Simulation summary

compound & space group & system & functional & remark & result & experimental value \\
\hline
gamma-indium monoselenide & R3m, #160 & nickel substitutional on indium (Ni_In) (site 2 of 2), 1/14 substitution & HSE06 hybrid DFT & doubtful: it includes the strain energy of another functional's geometry & energy of substitution 1.52 eV & - \\
A15 Ti3Sb & - & indium substitutional on antimony (In_Sb), 1/8 substitution & DFT (PBEsol) & - & DOS near EF (about ±0.4 eV) 1.462 states/eV per atom & - \\
Ga3AlPAs3 & Pmm2 & Cd substituting for Ga (next to 3 As and 1 P), 1 in 12 & DFT (PBEsol) & doubtful & energy of substitution 1.14 eV & - \\
CaLa3Pt2(110) slab & Pmc21, #26 & 13.0 Å thick layer & HSE06 hybrid DFT & - & computed band-gap energy 0.00 eV & - \\
Sr2PoS & P4/mmm, #123 & - & rev-vdW-DF2 & - & volume 34.3 A^3/atom & - \\
WMoCuAl9 & P312, #149 & gallium substitutional on aluminum (Ga_Al) (site 4 of 4), 1/27 substitution & r²SCAN+D3(BJ) & - & energy of substitution 0.31 eV & - \\
MgY2Sc & P4mm, #99 & - & PET-OMat-S (machine-learned potential) & - & lowest q = 0 optical phonon frequency ν_opt (minus sign if imaginary) 96.70 cm^-1 & - \\
TaAu2Cu & P4mm, #99 & - & rev-vdW-DF2 & - & DOS near EF (about ±0.2 eV) 0.623 states/eV per atom; average vF 4.637 10⁵ m/s & - \\
barium chromate (BaCrO4) & I41/a, #88 & - & DFT (PBEsol) & - & volume 15.4 A^3/atom & BaCrO4 (Pnma): volume = 15.38 Å³/atom (diffraction) \\
ScCoFeGe2 & I-4m2 & - & DFT (PBEsol) & - & ΔHf -0.52 eV/atom & - \\
Ag4Sc4CdIn3Al4 & Immm, #71 & - & DFT (PBEsol) & - & DOS near EF (about ±0.4 eV) 0.573 states/eV per atom; AgScInAl–AgScCdAl mixing energy (Pmmm endmembers as reference) 0.010 meV atom⁻¹ & - \\
ordered In2.5Al0.5N2As & P3m1, #156 & lead substitutional on indium (Pb_In) (site 1 of 5), 1/15 substitution & r2SCAN meta-GGA & - & DOS near EF (about ±0.4 eV) 0.136 states/eV per atom & - \\
Ta5Nb7 & Cmmm & neutral Ta vacancy (site 1 of 3), 24-atom cell & DFT (PBEsol) & - & DOS near EF (about ±0.4 eV) 1.313 states/eV per atom & - \\
hexagonal magnesium boron nitride & - & - & HSE06 hybrid DFT & - & computed widest gap in the density of states around EF 2.508 eV; computed energy of the lowest unoccupied state relative to the highest occupied state 2.508 eV & - \\
YTlSeTe & P-6m2 & (11-20) surface, 4.2 Å film & HSEsol & - & electron affinity χ 3.02 eV & - \\
GaAlNAs(110) slab & P2221, #17 & 3.6 Å thick layer & HSEsol & - & computed minimum direct band gap 3.305 eV & - \\
RhAsTe & P21/c, #14 & - & r2SCAN meta-GGA & - & ΔHf -0.56 eV/atom & - \\
ZrV2WN2 & Pmma & - & HSE06 hybrid DFT & - & DOS near EF (about ±0.4 eV) 0.362 states/eV per atom & - \\
β-cristobalite-type germanium dioxide(110) slab & I-42d, #122 & 5.4 Å thick layer & r2SCAN meta-GGA & - & mean NN distance 1.695 Å; slab thickness d between the centres of the outermost atoms 4.874 Å; minimum nearest-neighbour distance 1.629 Å & - \\
La2Ir(10-10) slab & P-3m1, #164 & 3.6 Å thick layer & HSE06 hybrid DFT & - & vacuum work function 3.00 eV & - \\
InAl2PSb2(11-20) slab & P3m1, #156 & 10.7 Å thick layer & HISS & - & computed band-gap energy 1.30 eV & - \\
SrCoSi(100) slab & P4/nmm, #129 & 3.9 Å thick layer & HSE06 hybrid DFT & - & vacuum work function 3.91 eV & - \\
W6Mo & I4/mmm, #139 & - & r2SCAN meta-GGA & - & volume 15.9 A^3/atom & - \\
Ti2PdSi2 & P4/mbm, #127 & neutral palladium antisite on the titanium site (Pd_Ti), calculated in a cell of 30 atoms & DFT-LDA & doubtful: the average over energy may be far from the value at the Fermi level itself, and can even change the other way & DOS near EF (about ±0.4 eV) 0.629 states/eV per atom & - \\
Fe4AlSi3 & P4/mmm, #123 & - & optB88-vdW & - & DOS near EF (about ±0.4 eV) 0.504 states/eV per atom & - \\
tin sesquisulfide (Sn2S3) & - & sheet & DFT (PBEsol) & - & electron affinity χ 4.71 eV & - \\
Mg4Rh3Cu & I4/mmm, #139 & - & DFT (PBEsol) & - & volume 14.7 A^3/atom & - \\
RaSr2F6 & I4/mmm, #139 & - & r²SCAN+rVV10 & - & volume 17.7 A^3/atom & - \\
KAgSe(100) slab & P4/nmm, #129 & 4.4 Å thick layer & TM & - & ionization potential (IP) 2.59 eV & - \\
ordered Sn0.5Ge0.5Bi2Te4 & P2/m, #10 & sheet, 2 monolayers & r2SCAN meta-GGA & - & computed band-gap energy 0.83 eV & - \\
Na6OTe2(10-10) slab & P-3m1, #164 & 11.8 Å thick layer & r²SCAN+D4 & - & ionization potential (IP) 4.68 eV & - \\
Ru2RhPt & P4mm, #99 & neutral ruthenium vacancy (V_Ru) (next to 4 Rh and 8 Ru), calculated in a cell of 32 atoms & SG4 & - & DOS near EF (about ±0.4 eV) 1.186 states/eV per atom & - \\